Calculated properties

With GGA-PBE, we obtain for InI in Cmcm a formation energy per atom of -0.58 eV atom⁻¹. Experimentally, InI (Cmcm) has a formation enthalpy of -116.4 kJ/mol, or -0.6032 eV/atom (298 K).
Calculations on rhombohedral Li2ZrSeO6 in R3 with TPSS (remark: doubtful: it includes the strain energy of another functional's geometry) yield a formation energy per atom of -1.88 eV atom⁻¹.
With PET-OMat-S (machine-learned potential), we obtain for skutterudite rhodium triantimonide a formation energy per atom of -0.38 eV atom⁻¹. Experimentally, it has a formation enthalpy of -135.2 kJ/mol (powder, high-temperature direct synthesis calorimetry).
With GGA-PBEsol, we obtain for rhombohedral NaTaS3 in R3c a formation energy per atom of -0.96 eV atom⁻¹.
Calculations on hexagonal MgS (magnesium sulphide) in P63mc with GGA-PBE yield a formation energy per atom of -1.44 eV atom⁻¹. Measurements on MgS (Fm-3m) find a formation enthalpy of -347 kJ/mol (298 K).
With PET-OMat-S (machine-learned potential), we obtain for tetragonal ordered Nb0.5Ta0.5Si in P4/mmm a formation energy per atom of -0.14 eV atom⁻¹.
With MACE-MPA-0 (machine-learned potential), we obtain for AgInOS in P3m1 a formation energy per atom of -0.54 eV atom⁻¹.
Calculations on trigonal PtMoSe3Te in P3m1 with DFT-LDA (remark: doubtful: it includes the strain energy of another functional's geometry) yield a formation energy per atom of -0.20 eV atom⁻¹.
Calculations on Gd4Co7Ge6 in Im-3m with PBE+U yield a formation energy per atom of -0.49 eV atom⁻¹.
With GGA-PBE, we obtain for ScZrPt4 in F-43m (remark: doubtful: it includes the strain energy of another functional's geometry) a formation energy per atom of -0.85 eV atom⁻¹.
Calculations on monoclinic InAl3As2P2 in C2 with PET-OMAD-S+D3(BJ) (machine-learned potential) yield a formation energy per atom of -0.36 eV atom⁻¹.
Calculations on In3GaSe4 in Cm with PET-OMat-S+D3(BJ) (machine-learned potential) yield a formation energy per atom of -0.49 eV atom⁻¹.
Calculations on monoclinic NbMoS2Se2 in Pm with PET-MAD-S 1.6 (machine-learned potential) (remark: doubtful: it includes the strain energy of another functional's geometry) yield a formation energy per atom of -0.97 eV atom⁻¹.
With GGA-PBEsol, we obtain for monoclinic PdNi3Ge2Si2 in Pm a formation energy per atom of -0.48 eV atom⁻¹.
With PBE+U, we obtain for trigonal ScCrWO6 in P321 a formation energy per atom of -2.72 eV atom⁻¹.
Calculations on trigonal ordered Ge0.75Si0.25 in P3m1 with DFT-LDA yield a formation energy per atom of 0.03 eV atom⁻¹.